{"formula": "ordered Ga0.75Al0.125In0.125As0.875Sb0.125", "sg": "Cm, #8", "case": "uniaxial strain ∥ [001]: -0.5%", "xc": "HSE06 hybrid DFT", "calculated energy gap [eV]": 1.08}
{"formula": "Cr5B3", "sg": "I4/mcm", "case": "+1.12% shear strain between [001] and [100]", "xc": "TASK", "density of electronic states g(E) within roughly 0.4 eV on either side of the Fermi level [states/eV per atom]": 0.734}
{"formula": "Nb3WMo3", "sg": "Fmm2, #42", "xc": "MACE-MPA-0 (machine-learned potential)", "remark": "without LO-TO splitting", "highest Γ-point phonon frequency [cm^-1]": 237}
{"formula": "Sr2Pt4Si3", "sg": "I-4m2", "xc": "r2SCAN meta-GGA", "a-axis lattice constant [Å]": 4.178, "unit-cell edge length c [Å]": 20.11, "mass density [g/cm^3]": 9.838, "average nearest-neighbor distance [Å]": 2.604}
{"formula": "PbCrF6", "sg": "Fm-3m, #225", "xc": "GGA-PBEsol", "B0 [GPa]": 56}
{"formula": "Ti3TaMn4", "sg": "C2/m, #12", "xc": "PET-OMat-S (machine-learned potential)", "aggregate shear-wave velocity VS [km/s]": 2.798, "Debye temperature ΘD from the average sound velocity [K]": 392.2}
{"formula": "Ni5PbGe", "sg": "P4/mmm, #123", "xc": "HSE06 hybrid DFT", "calculated energy gap [eV]": 0.00}
{"formula": "CsHgSbCl6", "sg": "P312, #149", "xc": "PET-OMat-S (machine-learned potential)", "remark": "without LO-TO splitting", "highest Γ-point phonon frequency [cm^-1]": 237}
{"formula": "ordered Ge0.5Sn0.25Si0.25O2", "sg": "Pmmm, #47", "xc": "HSE12", "calculated minimum vertical band gap [eV]": 4.128}
{"formula": "La2Mn3ZnSn4", "sg": "P-4m2, #115", "xc": "BEEF-vdW", "remark": "not the ground state", "calculated energy gap [eV]": 0.00}
{"formula": "sphalerite-type cadmium selenide", "xc": "rev-vdW-DF2", "V/N [A^3/atom]": 29.1, "lab value": "CdSe (P63mc): volume 28.05 Å³/atom (diffraction)"}
{"formula": "SiH2F2", "sg": "C2/c", "xc": "GW (G0W0@r2SCAN)", "calculated minimum vertical band gap [eV]": 10.90}